CdO [Fm-3m], at 6 GPa by DFT-PBEsol (remark: without LO-TO splitting) => top zone-centre optical mode 287 cm-1 [expt.: CdO (rocksalt, Fm-3m) at ambient pressure: highest zone-centre phonon 262 cm⁻¹ (infrared measurements)]